perovskite SrIrO3 (Pnma) / DFT-PBE / volume 12.6 Å³/atom
GaAsO₃ (R3m, No. 160) / r2SCAN+D4 / volume 12.3 Å³/atom
(As₂I₄)(NH₃) (P1, No. 1) / rev-vdW-DF2 / volume 26.9 Å³/atom
uranium trioxide (Pm-3n, No. 223) / r2SCAN+U / volume 10.0 Å³/atom; vs experimental value: UO3 (Pm-3m): volume 17.82 Å³/atom (diffraction)
Y₃AsTe₂Cl₂ (Cmmm, No. 65) / r2SCAN+rVV10 / volume 29.6 Å³/atom
TiCl3 (P-62c) / r2SCAN+rVV10 / volume 22.4 Å³/atom; vs experimental value: TiCl3 (R-3): volume 24.04 Å³/atom (diffraction)
potassium lanthanum fluoride (I4₁/amd, No. 141) / DFT-PBE / volume 17.6 Å³/atom
K₂LiScF₆ (Fm-3m, No. 225) / DFT-PBE / volume 14.2 Å³/atom